Computed values

According to r2SCAN+D4, Al3GaP4 (P-43m) (-0.8% biaxial strain in the (111) plane) has an average electron effective mass of 0.64 m₀.
According to PBEsol+D3(BJ), CsAlBrF<sub>2</sub> (#44) has an average electron effective mass of 1.52 m₀.
According to LDA, h-BN (P63/mmc) (+1.2% biaxial strain in the (0001) plane) has an average electron effective mass of 0.51 m₀.
At the LAK level, MgZnSe<sub>2</sub> (#8) (+0.8% equibiaxial strain in (100)) shows an average electron effective mass of 0.20 m₀.
At the LDA (VWN) level, a nanosheet of HfSSe shows an average electron effective mass of 0.34 m₀.
According to PBEsol, ZrTiO<sub>4</sub> (#11) (pressure: 15 GPa) has an average electron effective mass of 1.73 m₀.
According to PBE, TaVO<sub>5</sub> (#11) (shear strain of +3.38% between the [010] and [001] directions) (remark: doubtful) has an average electron effective mass of 4.65 m₀.
At the PBE level, Cs<sub>2</sub>CdHgCl<sub>6</sub> (#225) shows an average electron effective mass of 0.18 m₀.
According to SCAN, Mg<sub>2</sub>SnSiN<sub>4</sub> (#40) has an average electron effective mass of 0.22 m₀.
At the LAK level, TiSi2O6 (C2) (-2% uniaxial strain along [010]) (remark: doubtful) shows an average electron effective mass of 9.07 m₀.
According to PBE+D3(BJ), CdHg<sub>3</sub>I<sub>8</sub> (#111) has an average electron effective mass of 0.20 m₀.
At the vdW-DF level, cubic SrTiO3 (Pm-3m) (+2% uniaxial strain along [001], other dimensions held) shows an average electron effective mass of 0.62 m₀. In experiments on SrTiO3 (Pm-3m), the electron mass is 1.8 mₑ (roughly, a density-of-states mass, at light doping, below 9 K, from the electronic specific heat, on Nb-doped single crystals).